formula, space group, system, functional, result, experiment
CaPbSn₂O₆, No. 25, -, SevenNet-l3i5 (machine-learned potential), lowest optical phonon frequency at Γ (imaginary shown as negative) 15.30 cm-1, -
Cr3Co3Bi2, P-6m2, -, MACE-MPA-0 (machine-learned potential), lowest optical phonon frequency at Γ (imaginary shown as negative) 73.79 cm-1, -
Ti₃V₃GeSi₂, No. 174, -, SevenNet-0 (machine-learned potential), lowest optical phonon frequency at Γ (imaginary shown as negative) 130.0 cm-1, -
LiBeP, No. 129, -, GGA-PBE, "lowest optical phonon frequency at Γ (imaginary shown as negative) 193.1 cm-1; orientationally averaged electronic relative permittivity εr,∞ 8.287; mean long-wavelength refractive index 2.879", -
Pb₂HfTiO₆, No. 25, -, GGA-PBE, "lowest optical phonon frequency at Γ (imaginary shown as negative) -45.92 cm-1; orientationally averaged electronic relative permittivity εr,∞ 6.290; mean long-wavelength refractive index 2.508", -
Cs4ClBr3, Cmmm, -, PET-MAD-S 1.6 (machine-learned potential), lowest optical phonon frequency at Γ (imaginary shown as negative) 37.75 cm-1, -
TlGaAl₂Sb₄, No. 115, -, PET-OMat-S (machine-learned potential), lowest optical phonon frequency at Γ (imaginary shown as negative) 31.52 cm-1, -
SiO2, P6222, +3% biaxial strain in the (10-10) plane, GGA-PBEsol, lowest optical phonon frequency at Γ (imaginary shown as negative) 39.23 cm-1, -
Si5Ge7, C2, -, GFN1-xTB (tight binding), lowest optical phonon frequency at Γ (imaginary shown as negative) 59.66 cm-1, -
ZnGeO2, P4mm, -, rev-vdW-DF2, lowest optical phonon frequency at Γ (imaginary shown as negative) 56.61 cm-1, -
BeSnCTe, No. 24, -, MACE-MPA-0 (machine-learned potential), lowest optical phonon frequency at Γ (imaginary shown as negative) 42.77 cm-1, -
rutile GeO₂, -, pressure: 6 GPa, GGA-PBEsol, "lowest optical phonon frequency at Γ (imaginary shown as negative) 140.7 cm-1; orientationally averaged electronic relative permittivity εr,∞ 4.285; mean long-wavelength refractive index 2.070", "GeO2 (P42/mnm) at ambient pressure: electronic permittivity = 4.4 (along c); GeO2 (crystalline, 6-coordinated Ge, P42/mnm) at ambient pressure: refractive index = 2.016 (at 589 nm, mean over crystal directions if anisotropic)"
SrCdDySbO6, F-43m, -, MACE-MPA-0 (machine-learned potential), lowest optical phonon frequency at Γ (imaginary shown as negative) -244.0 cm-1, -
FePtPd₂, No. 216, -, EAM (force field), lowest optical phonon frequency at Γ (imaginary shown as negative) 125.2 cm-1, -
Pt₃N, No. 182, -, GGA-PBEsol, lowest optical phonon frequency at Γ (imaginary shown as negative) 52.07 cm-1, -
BaGaBO₃Cl₂, No. 176, -, SevenNet-l3i5+D3(BJ) (machine-learned potential), lowest optical phonon frequency at Γ (imaginary shown as negative) -72.01 cm-1, -